MgZnSnO4 (space group Imma), (110) surface plane | r2SCAN (remark: may be polar) | surface energy per unit area 1.8 J/m²
cinnabar-type mercury selenide | a learned potential, harmonic, on a structure that the potential relaxed and DFT didn't | lowest zone-center optical phonon frequency (MLIP, imaginary shown as negative) 30 cm-1 | ω_max(Γ) (MLIP, no LO-TO splitting) 228 cm-1 | lowest phonon frequency at cell-doubling wavevectors from a machine-learning potential (negative if imaginary) 20 cm-1 | frequency of the most unstable phonon mode with a machine-learned interatomic potential (negative, or 0 if all modes are stable) 0 cm-1 | highest phonon wavenumber calculated with a machine-learning force field 240 cm-1 | first moment of the normalised phonon DOS from a machine-learned potential 107 cm-1; vs expt.: HgSe (F-43m): highest zone-centre phonon = 133 cm⁻¹ (90 K, Raman scattering)
Ba3TeO6 (barium orthotellurate) (space group R-3) | r²SCANh | net spin moment 0.0 μ_B/atom
Sr6ZrO8 (space group Fm-3m) | r²SCAN, Reuss's bound at 300 K | bulk modulus in the Reuss approximation at T = 300 K from the r2SCAN meta-GGA 88.7 GPa
pyroxene-type BiGaO3, (010) surface plane | r2SCAN (remark: may be polar) | surface energy per unit area 2.0 J/m²
Hg2SnSiAs4 (space group I-4) | r²SCAN, from the elastic constants | polycrystalline longitudinal sound velocity 3.84 km/s | transverse elastic wave velocity vt of the polycrystalline material 2.08 km/s | Debye characteristic temperature from elastic data 230 K
LuMn2 (space group Cmcm), j: 0.95, double counting: fixed, bands: r2scan, kelvin: 600 | r²SCAN+DMFT at 600 K with J = 0.95 eV and a fixed double counting, paramagnetic, with an assumed rate for phonons | DMFT resistivity in the paramagnetic state at 600 K 150 μΩ cm | DMFT thermopower in the paramagnetic state at 600 K 6 μV/K
Mn4Al11 (space group P-1) | r2SCAN | median-to-maximum ratio of the plasma frequencies along the three principal axes 0.85 | solar-weighted absorptance of a planar surface 47 % | light transmittance τv of a layer of thickness 200 nm under daylight illumination 0.00 % | Q_LSP (−ε′/ε″) at 555 nm 0.00 | reflectivity at 555 nm 51 % | absolute reflectance anisotropy between polarizations at 555 nm 5 points
Heusler Co2TiGe, (211) surface plane | r2SCAN | WF 3.9 eV
zinc-blende InSb (space group F-43m) | r2SCAN | net spin moment 0.0 μ_B/atom
ordered ScSe0.2S0.8 (space group R-3m), (10-17) surface plane | r2SCAN | surface energy per unit area 0.8 J/m²
La3AuO (space group Pnma) | r2SCAN | density 8.19 g cm⁻³ | ΔE vs. competing phases 17 meV/atom | atomization energy per atom 5.20 eV atom⁻¹ | D(EF) 0.60 per eV per atom